Formula	Symmetry	System	Method	Remark	Result	expt.
wurtzite AlN	P63mc	+3% shear strain between [1-100] and [11-20]	PBEsol on HSE06 bands + spin-orbit coupling	-	orientation-averaged electron mobility at room temperature 840.8 cm2/V·s; Tr(μh)/3 at room temperature 67.74 cm2/V·s	unstrained AlN (P63mc): electron mobility 426 cm²/(V s); unstrained AlN (wurtzite, P63mc): hole mobility 14 cm²/(V s) (300 K, intrinsic)
monoclinic SnPtS₂Te₂	P2/m, #10	-2.4% uniaxial strain along [100]	r2SCAN+D3(BJ)	without LO-TO splitting	ω_max(Γ) 313 cm^-1	-
trigonal zirconium titanium nitride ZrTiN₂	P-3m1, #164	-	DFT (PBEsol)	-	phonon contribution to the basal-plane electrical resistivity at room temperature 33.78 μΩ cm; c-axis electron-phonon resistivity at room temperature 9.971 μΩ cm; total EPC strength λ 0.375; electronic mean free path ℓ at room temperature 7.673 nm	-
tetragonal TaAsO₅	P4/nmm, #129	-	optPBE-vdW	-	calculated Eg (direct) 3.550 eV	-
rhombohedral intermetallic Ta₄Mo₃	R-3m, #166	-	DFT (PBEsol)	without LO-TO splitting	ω_max(Γ) 231 cm^-1	-
tetragonal zirconium tungsten silicide Zr₂WSi₂	P4/mbm, #127	-	r2SCAN meta-GGA	-	mean atomic volume 17 A^3/atom	-
tetragonal hafnium tungsten antimonide Hf₂WSb	P4/mmm, #123	-	HSE06 hybrid DFT	-	density of states within about 0.2 eV of the Fermi energy 0.632 states/eV per atom; mean Fermi velocity ⟨vF⟩ 4.296 10⁵ m/s	-
TaNO	C2/m	-	r2SCAN meta-GGA	-	shortest Ta–neighbor distance in the first coordination shell 1.910 Å; distance from Ta to its farthest first-shell neighbor 2.338 Å	-
Hg4SSeTe2	Amm2	-	r2SCAN50	-	mean atomic volume 30 A^3/atom	-
rhombohedral cesium iridium selenide CsIrSe₂	R-3m, #166	-	DFT (PBEsol)	-	formation energy per atom -0.6 eV atom⁻¹	-
trigonal calcium magnesium arsenide CaMg₅As₄	P-3m1, #164	-1.5% biaxial strain in the (10-10) plane	DFT (PBEsol)	-	calculated band-gap energy 0.8 eV	-
orthorhombic Ta₅NbC₂N₄	Amm2, #38	-	DFT (PBEsol)	-	resistivity ρ at 300 K 26 μΩ cm	-
monoclinic strontium hafnium vanadium oxide SrHfV₂O₈	C2/m, #12	-1.5% uniaxial strain along [001]	r2SCAN meta-GGA	-	static dielectric constant 13	-
cubic Nb₃Sn	-	-1.6% uniaxial strain along [001]	r2SCAN+D3(BJ)-ATM	-	density of states within about 0.2 eV of the Fermi energy 1.219 states/eV per atom; total energy per atom referenced to zero strain 0.658 meV/atom; stress along the uniaxial loading direction (positive for tension) -2.065 GPa	-
zircon-type LaVO₄	-	-	PET-OMAD-S+D3(BJ) (machine-learned potential)	-	mean atomic volume 15 A^3/atom	LaVO4 (P21/c): volume 13.90 Å³/atom (293 K, diffraction)
hexagonal lanthanum cadmium copper silicide La₂CdCuSi₂	P-6m2, #187	-	DFT (PBEsol)	-	bulk modulus K 79 GPa	-
GaBP2	P3m1	+3% biaxial strain in the (0001) plane	DFT (PBEsol)	-	total energy per atom referenced to zero strain 20.98 meV/atom; average in-plane normal stress (+ tensile, − compressive) 6.837 GPa	-
monoclinic lead cadmium tin selenide PbCdSn₂Se₄	C2/m, #12	+3% biaxial strain in the (010) plane, other dimensions held	PET-OMat-S (machine-learned potential)	-	total energy per atom referenced to zero strain 14.37 meV/atom; average in-plane normal stress (+ tensile, − compressive) 2.303 GPa	-
monoclinic Na₂HgSiS₂Se₂	C2, #5	-	HSE06 hybrid DFT	-	calculated Eg (direct) 2.491 eV	-
tetragonal zinc scandium tin nitride ZnSc₂SnN₄	I-4, #82	-	HSE06+BSE	-	refractive index at 589 nm including excitonic effects 2.594	-
monoclinic SiGe₄C	Cm, #8	-	r2SCAN meta-GGA	-	mean atomic volume 18 A^3/atom	-
orthorhombic intermetallic V₂Cr₂Mo	Amm2, #38	-	DFT (PBEsol)	-	bulk modulus K 246 GPa	-
TiOsIrIn	F-43m	-	r2SCAN meta-GGA	-	single-crystal elastic constant C44 129.9 GPa; νH 0.293; polycrystalline longitudinal sound velocity 5.200 km/s; S-wave velocity of the polycrystalline material 2.816 km/s; Debye temperature ΘD from the average sound velocity 373.9 K	-
tetragonal aluminum gallium selenide AlGaSe₅	I-4, #82	at 0.5 GPa	r2SCAN+D3(BJ)-ATM	-	static dielectric constant 22	-